Simulation summary

## hexagonal hafnium nitride (HfN) in P6̄m2, no. 187
PW91 results
cell volume per atom: 12.1 Å3/atom
expt.: HfN (Fm-3m): volume 11.53 Å³/atom (diffraction)

## hexagonal intermetallic CaZrCo₁₀ in P6/mmm, no. 191
DFT-PBE results
net spin moment: 1.23 μ_B/atom

## trigonal indium gallium phosphide (In₅GaP₆) in P3m1, no. 156, -1.5% uniaxial strain along [0001]
DFT-PBEsol results
cell volume per atom: 24.3 Å3/atom

## Pb5CdTe6 in C2/m, +3% uniaxial strain along [010]
DFT-PBE results
ΔE vs. the undeformed cell: 4.004 meV per atom
σ (uniaxial, tension positive): 1.236 GPa